crystal	space group	case	method	remark	result	expt.
In2La6CO	P4/mmm, no. 123	N_{O} center, 1 in every 4 substituted	DFT-PBE	-	D(E) averaged from about 0.4 eV below to about 0.4 eV above EF 0.661 states/eV per atom	-
Heusler TiCo2Sn	Fm-3m	-	SevenNet-l3i5 (machine-learned potential)	-	average volume per atom 14 Å3/atom	volume 13.96 Å³/atom (diffraction)
Ni-Fe compound NiFe	P-6m2, no. 187	(11-20)-oriented surface, film thickness 6.2 Å	DFT-r2SCAN	-	magnetization M 1.9 μB/atom	-
hexagonal CuS	-	neutral V_{S} center (5-fold site), Cu-rich limit, 36-atom supercell	DFT-PBEsol	-	formation enthalpy 2.2 eV	-
tantalum molybdenum selenide TaMoSe4	C2/m, no. 12	two-dimensional structure, 1L	PBE+D3(BJ)	-	energy of cleavage 0.6 J m-2	-
6H-ZnS	P63mc, no. 186	(10-10)-oriented surface, film thickness 7.5 Å	DFT-PBEsol	-	conduction band minimum below the vacuum level 4.0 eV	ZnS (zincblende, F-43m): electron affinity 3.9 eV
GeSi11	P3m1	-	DFT-PBE	-	lattice parameter along the a axis 3.873 Å; unit-cell edge length c 19.20 Å	-
Ge3SSeTe	P3m1, no. 156	(11-20)-oriented surface, film thickness 4.0 Å	SevenNet-l3i5 (machine-learned potential)	doubtful: the cells may differ in a second way, such as a distortion that only some of them made, so their differences needn't come from the stated change	surface energy γ 0.1 J m-2	-